Calculated properties

According to HSE06, the monoclinic Cd3SeTe2(010) surface (Cc) (20.2 Å film) has an ionization potential (IP) of 5.84 eV.
At the SCAN level, the orthorhombic BaAg2HfSe4(010) surface (I222) (11.4 Å film) shows an ionization potential (IP) of 5.72 eV.
According to r2SCAN+rVV10+SOC, the rhombohedral CsScS2(11-20) surface (R3m) (5.7 Å film) has an ionization potential (IP) of 4.10 eV.
At the LDA level, the (110) surface of tetragonal YTaO4 (yttrium orthotantalate) (I41md) (9.8 Å film) shows an ionization potential (IP) of 7.38 eV.
At the SCAN level, the (001) surface of beta-PbO2 (P42/mnm) (3.4 Å film) shows an ionization potential (IP) of 8.24 eV.
At the PBEsol level, the monoclinic Ga3Al2As4Sb(010) surface (Cm) (8.2 Å film) shows an ionization potential (IP) of 5.01 eV.
At the MGGAC level, the orthorhombic K5H4F(100) surface (Immm) (3.9 Å film) shows an ionization potential (IP) of 3.98 eV.
According to HSEsol+SOC, the tetragonal GeSi3(110) surface (I-42d) (11.6 Å film, hydrogen-capped) has an ionization potential (IP) of 4.92 eV.
At the PBEsol level, the tetragonal Cs2AuMnBr6(100) surface (I4/mmm) (11.6 Å film) shows an ionization potential (IP) of 6.05 eV.
At the PBEsol level, the (001) surface of cubic CdZrF6 (cadmium hexafluorozirconate) (Fm-3m) (16.9 Å film) shows an ionization potential (IP) of 9.76 eV.
At the HISS level, the orthorhombic Zn3STe2(100) surface (Imm2) (12.4 Å film) shows an ionization potential (IP) of 6.30 eV.
At the r2SCAN level, a film with its surfaces parallel to the (001) planes of RbAgS3 (about 10 Å thick (on the ordered crystal's own axes), with Te for the outermost S) shows an ionization potential (IP) of 4.93 eV.
According to HSE06, the (010) surface of Rb2ZnAsH (P21/m) (8.4 Å film) has an ionization potential (IP) of 2.68 eV.
At the r2SCAN level, the tetragonal Ba2TiSe4(100) surface (I4/mmm) (4.9 Å film) shows an ionization potential (IP) of 4.64 eV.
At the r2SCAN+D3(BJ) level, a sheet of 4H-PbI2 (P63mc) (3 layers) shows an ionization potential (IP) of 6.52 eV.
According to rMS-RPBEl, the (010) surface of BiVO4 (Pbcn) (5.9 Å film) has an ionization potential (IP) of 7.40 eV.
At the HISS level, the rhombohedral LuBiO3(11-20) surface (R3c) (5.9 Å film) shows an ionization potential (IP) of 6.32 eV.
At the PBEsol level, the trigonal SrCaAg2As2(11-20) surface (P-3m1) (4.5 Å film) shows an ionization potential (IP) of 3.55 eV.
According to WC, the trigonal Hf2CN4(10-11) surface (P-3m1) (14.2 Å film) has an ionization potential (IP) of 5.63 eV.
According to r2SCAN+D3(BJ)-ATM, the (11-20) surface of rhombohedral ZnO (zinc monoxide) (R3m) (8.1 Å film) has an ionization potential (IP) of 6.13 eV. In experiments on ZnO (P63mc), the ionisation energy is 7.4 eV.
According to LDA, a sheet of YFeF6 (C2/m) (2 layers) has an ionization potential (IP) of 8.80 eV.
At the r2SCAN+D3(BJ)-ATM level, the (110) surface of HC2N3 (Cmc21) (3.9 Å film) shows an ionization potential (IP) of 6.64 eV.
According to optB88-vdW, the fluorite ceric oxide(111) surface (12.5 Å film) has an ionization potential (IP) of 6.44 eV. Experimentally, CeO2 (Fm-3m) has an ionisation energy of 7.55 eV (film, (111) face, photoelectron spectroscopy).
According to HSE06, the (11-20) surface of rhombohedral ZnSe (zinc monoselenide) (R3m) (8.0 Å film) has an ionization potential (IP) of 6.47 eV. Experiment gives ZnSe (F-43m) an ionisation energy of 6.7 eV (approximate).